Calculated properties

Task: estimate the GGA-PBEsol result for a KY2AgO4(010) slab (space group C2/m) (5.1 Å film).
Answer: VBM depth below vacuum 3.25 eV

Task: estimate the GGA-PBE result for a KAg3Se2(100) slab (space group C2/m) (7.5 Å film).
Answer: computed bandgap energy 0.41 eV
As measured, bulk KAg3Se2 (C2/m) has an optical gap of 1.0 eV (roughly, an indirect gap, at an unstated temperature, by UV–vis spectroscopy).

Q: What does HSE06 give for LiBiCl4 (space group C2/m)?
A: The computed minimum direct band gap is 3.994 eV.

Task: estimate the GGA-PBE result for the (11-20) surface of PtTe (space group R-3m) (7.9 Å film).
Answer: density of electronic states g(E) within roughly 0.2 eV on either side of the Fermi level 0.485 states/eV per atom

Task: estimate the r²SCAN+rVV10 result for a sheet of SnGeS2Se2 (space group Pm) (2 layers) (remark: doubtful).
Answer: VBM depth below vacuum 5.97 eV

Q: What does r²SCAN+rVV10 give for a neutral chlorine vacancy (VCl) in FeOCl-type HfNCl (24-atom cell)?
A: The total spin moment per cell is 1 μ_B and the maximum site-projected spin moment is 0.164 μ_B.

Q: What does HSE06@PBE give for a substitutional fluorine impurity at the oxygen site (FO) (next to 5 Li and 1 Mo) in Li6GeMoO8 (space group P2) (12.5% F) (remark: doubtful)?
A: The computed width of the largest electronic gap close to E_F is 2.207 eV.

Task: estimate the r²SCAN result for the (11-20) surface of V2AlC MAX phase (space group P63/mmc) (7.2 Å film).
Answer: density of electronic states g(E) within roughly 0.2 eV on either side of the Fermi level 0.624 states/eV per atom

Q: What does GGA-PBE give for Mg2CdO3 (space group P-3m1)?
A: The atomic volume is 10.9 A^3/atom.

Task: estimate the AM05 result for a Pb3Se2Te(010) slab (space group C2/c) (19.8 Å film) (remark: doubtful: it includes the strain energy of another functional's geometry).
Answer: surface energy 0.36 J/m2

Q: What does WC give for a 2D sheet of WSSe (space group P-3m1) (1 layer) (remark: doubtful)?
A: The EA is 3.30 eV.

Task: estimate the LDA result for a neutral carbon vacancy (VC) (site 2 of 5) in Sn2Si4C5Ge (space group P3m1) (36-atom cell, from the pure elements) (remark: doubtful: it includes the strain energy of another functional's geometry).
Answer: ΔE_f 2.85 eV

Q: What does PET-MAD-S 1.6+D3(BJ) (machine-learned potential) give for MgAu2SiS4 (space group Pmn21)?
A: The atomic volume is 21.0 A^3/atom.

Task: estimate the r²SCAN+D3(BJ) result for a substitutional bromine impurity at the tellurium site (BrTe) (site 2 of 3) in ordered PtTe1.75S0.25 (space group P3) (1 in 21).
Answer: energy of substitution 0.65 eV

Q: What does HSE06@PBE give for an ordered Ga0.6Al0.4As(010) slab (space group Cm) (8.1 Å film)?
A: The EA is 3.82 eV.

Q: What does PET-MAD-S 1.6+D3(BJ) (machine-learned potential) give for a 2D sheet of ordered InSe0.5S0.5 (space group P3m1) (4 layers)?
A: The cleaving energy is 0.29 J/m2.

Q: What does r²SCAN give for a sheet of InS?
A: The EA is 4.52 eV.

Task: estimate the GGA-PBEsol result for a TaVC2(110) slab (space group P4/mmm) (8.6 Å film).
Answer: density of electronic states g(E) within roughly 0.2 eV on either side of the Fermi level 0.545 states/eV per atom

Task: estimate the GGA-PBEsol result for PbCdSSe (space group R3m).
Answer: unit-cell parameter a 4.074 Å, cell parameter along the c axis 19.91 Å, ρ 7.496 g/cm^3, average nearest-neighbor distance 2.814 Å and minimum interatomic distance 2.732 Å

Q: What does r²SCAN0 give for a sheet of Y2GeI2 (space group R-3m) (3 layers)?
A: The VBM depth below vacuum is 5.23 eV.

Task: estimate the optB86b-vdW result for the (110) surface of FeAl (space group Pm-3m) (8.2 Å film).
Answer: computed bandgap energy 0.00 eV
Measurements on bulk FeAl (Pm-3m) find a band gap of 0 eV (metallic, no gap).

Q: What does PET-OMat-S (machine-learned potential) give for a neutral Si interstitial in SnSi3Ge4 (space group P-43m) (32-atom cell, from the pure elements)?
A: The ΔE_f is 3.16 eV.

Q: What does rev-vdW-DF2 give for a 2D sheet of GeGaSbTe4 (space group R3m) (1 layer)?
A: The ΔE_f is -0.07 eV per atom.

Task: estimate the GGA-PBEsol result for LaCo2B2 (space group I4/mmm).
Answer: atomic volume 12.8 A^3/atom

Task: estimate the PBE+D3(BJ) result for ordered Ge1.5Si1.5N4 (space group Imm2).
Answer: computed width of the largest electronic gap close to E_F 2.138 eV and computed HOMO-LUMO energy gap ΔE_HL 2.138 eV

Q: What does GGA-PBE give for the (11-20) surface of ScInN2 (space group R-3m) (6.6 Å film)?
A: The surface energy is 1.84 J/m2.

Q: What does LDA give for a sheet of HfSSe (space group C2/m) (1 layer)?
A: The computed bandgap energy is 0.45 eV.

Q: What does GGA-PBE give for an ordered Sc0.4In0.4Al0.2N(010) slab (space group Imm2) (6.8 Å film)?
A: The EA is 2.92 eV.

Q: What does GGA-PBE give for YGaInN3 (space group Cc)?
A: The Voigt–Reuss–Hill shear modulus is 47.66 GPa, the Hill Young's modulus E_H is 127.4 GPa and the highest phonon frequency at q = 0 for the cell used in the calculation is 608.2 cm^-1.

Q: What does GGA-PBE give for the (110) surface of VGeSi (space group F222) (4.1 Å film)?
A: The computed bandgap energy is 0.00 eV.

Q: What does HSE06 give for an α-quartz GeO2(0001) slab (space group P3_221) (7.6 Å film)?
A: The computed bandgap energy is 4.43 eV.
Experiment gives bulk GeO2 (hexagonal, quartz type, P3121) a band gap of 6.6 eV.

Q: What does GGA-PBE give for a neutral gallium vacancy (VGa) (site 1 of 3) in Ga3Al3NAs5 (space group Pmm2) (24-atom cell, from the pure elements)?
A: The ΔE_f is 3.17 eV.